Calculations on Li2Rb2TeSe [Imma] (uniaxial [001] strain of +2%) with GGA-PBEsol yield an εs of 9.
With GGA-PBEsol, we obtain for Al2GaAs3 [Pmn2_1] (remark: doubtful) an εs of 13.
Measurements on unstrained LuTaO4 (M'-type fergusonite, P2/a, P2/c) find a static permittivity of 16.2 (ceramic, 300 K, infrared reflectivity fit). With GGA-PBEsol, we obtain for fergusonite lutetium orthotantalate [C2/c] (biaxial ε∥ = -2.4%, (001) plane) an εs of 19.
Calculations on Ba3B2Hf3O12 [P-62m] with GGA-PBEsol yield an εs of 21.
Calculations on hexagonal barium dibromide [P-62m] (uniaxial [1-100] strain of -1.5%) with r²SCAN yield an εs of 12.
Calculations on AuBa2P [R-3m] with GGA-PBEsol (remark: doubtful) yield an εs of 20.
With GGA-PBEsol, we obtain for Mg2SnGeAs2P2 [C2] (remark: doubtful) an εs of 13.
Calculations on TaLi7O6 [R3] ([0001] axis strained by +2.4%, remaining dimensions unchanged) with r²SCAN yield an εs of 14.
Calculations on Ga2BaS2Te2 [Cccm] with r²SCAN yield an εs of 11.
Experimentally, unstrained Sr2AlNbO6 (Fm-3m) has a static permittivity of 31 (ceramic, microwave frequency). Calculations on cubic double perovskite strontium aluminum niobate (uniaxial [111] strain of +3%) with GGA-PBEsol yield an εs of 32.
Calculations on Sr5CaO6 [C2/m] with r2SCAN+D3(BJ)-ATM yield an εs of 17.
With r²SCAN, we obtain for Sr4SbBr5 [C2/m] an εs of 7.
With r²SCAN, we obtain for RbCs3Te2 [P-4m2] (biaxial ε∥ = -0.75%, (001) plane) an εs of 6.
Calculations on AlZnAsS [R3m] (biaxial ε∥ = +1%, (10-10) plane) with r²SCAN yield an εs of 10.
Measurements on unstrained BeO (wurtzite, P63mc) find a static permittivity of 6.5 (293 K, at 1 MHz). With GGA-PBEsol, we obtain for BeO (beryllia) [P4_2/mnm] (uniaxial [100] strain of +1.5%) an εs of 7.
Calculations on FrCs2I3Cl6 [C2/m] with GGA-PBEsol yield an εs of 9.
With PBEsol+D3(BJ), we obtain for ScAcTeO6 [P312] an εs of 14.
With r2SCAN+D4, we obtain for Ca3N2 [R-3c] an εs of 15.
Calculations on MgRbH2F [P4/mmm] (uniaxial [110] strain of +1.5%) with SOGGA11 yield an εs of 18.
Calculations on Fr2AgGaF6 [Fm-3m] with r2SCAN+D3(BJ)-ATM yield an εs of 8.
Experiment gives ZnTe (zincblende, F-43m) a static permittivity of 10.3. With GGA-PBEsol, we obtain for ZnTe (zinc telluride) [P6_3mc] (remark: doubtful) an εs of 11.
Calculations on PtRbO6Br [P312] (fixed RbPtO6I cell) with r²SCAN yield an εs of 9.
Calculations on BiInSr2O6 [C2/m] with r²SCAN yield an εs of 24.
With GGA-PBEsol, we obtain for BiOF (bismuth oxide fluoride) [P6_3mc] (remark: doubtful: two programs disagree under PBEsol) an εs of 72.